At the PBE+D3 level, GaP (gallium monophosphide) (space group R-3m) shows an enthalpy of formation of -0.32 eV atom⁻¹. Experiment gives GaP (cubic, F-43m) a formation enthalpy of -102 kJ/mol.

At the DFT (PBEsol) level, RbYCdN2 (space group P222) shows a lattice constant a of 5.895 Å, a b-axis length of 6.120 Å, a cell parameter along the c axis of 6.681 Å, a D<sub>calc</sub> of 4.338 g/cm³, an average nearest-neighbor distance of 2.473 Å and a min. Cd–1NN distance of 2.370 Å.

At the rev-vdW-DF2 level, AlBN<sub>2</sub> (space group Pmma) shows an average volume per atom of 11.7 A^3/atom.

At the PW91 level, Ta<sub>2</sub>O<sub>5</sub> (ditantalum pentoxide) (space group Pmmn) shows a hole effective mass (harmonic mean over directions) of 2.113 m_0.

According to DFT (r2SCAN), ordered In<sub>0.75</sub>Ga<sub>0.25</sub>P (space group Cm) (-1% strain applied along the [001] axis) has a lattice constant a of 15.17 Å, a b-axis length of 4.098 Å, a cell parameter along the c axis of 7.009 Å, a D<sub>calc</sub> of 4.619 g/cm³, an average nearest-neighbor distance of 2.456 Å and a min. In–1NN distance of 2.504 Å.

At the DFT (PBEsol) level, ordered AlAs<sub>0.5</sub>Sb<sub>0.5</sub> (space group P-4m2) shows a c<sub>33</sub> of 91.84 GPa, a c<sub>44</sub> of 42.20 GPa, a ν (Hill average) of 0.272, a hardness (Vickers, empirical estimate) of 5.010 GPa, a longitudinal acoustic velocity (polycrystalline average) of 5.145 km s⁻¹ and a polycrystalline shear wave velocity of 2.880 km s⁻¹.

According to HSE06@PBE, ordered Ga<sub>0.75</sub>Al<sub>0.25</sub>As (space group P3m1) has a calculated electronic band gap of 1.11 eV. Experimentally, Ga0.75Al0.25As (alloy, F-43m) has a band gap of 1.81 eV (film, 300 K, direct, reflectivity).

At the DFT (PBE) level, Na2CaOF2 (space group P4/mmm) (-0.5% uniaxial strain along [001]) shows a calculated minimum direct energy gap of 2.176 eV.

At the MACE-MPA-0 (machine-learned potential) level, ordered Mg<sub>0.125</sub>Zn<sub>0.875</sub>O (space group Pm) shows an average volume per atom of 12.4 A^3/atom.

According to SCAN, GaAlAs2 (space group P3m1) (P3m1 order with 50% unlike pairs) (remark: doubtful: it includes the strain energy of another functional's geometry) has a ΔE relative to the P3m1 ordered structure (17% unlike pairs) of 1.523 meV per atom.

At the DFT (PBEsol) level, LaNbO<sub>4</sub> (lanthanum orthoniobate) (space group P-4m2) shows an average volume per atom of 12.3 A^3/atom. When LaNbO4 (C2/c) is measured, the volume is 13.95 Å³/atom (diffraction).

According to PBE+D3, In<sub>2</sub>CdGeO<sub>6</sub> (space group R3) has an average volume per atom of 12.5 A^3/atom.

At the r2SCAN+rVV10 level, W<sub>3</sub>Ta (space group P2/m) shows an enthalpy of formation of -0.07 eV atom⁻¹.

According to TPSS, PbS<sub>2</sub>O<sub>5</sub> (space group P2<sub>1</sub>/c) (+3% (001) biaxial strain) has a hole effective mass (harmonic mean over directions) of 1.747 m_0.

At the DFT (PBE) level, In2SiO5 (space group Pnma) shows a hole effective mass (harmonic mean over directions) of 3.808 m_0.

According to DFT (r2SCAN), KLaSiS4 (space group P21/m) (-1.5% uniaxial strain along [100]) has an average volume per atom of 25.8 A^3/atom.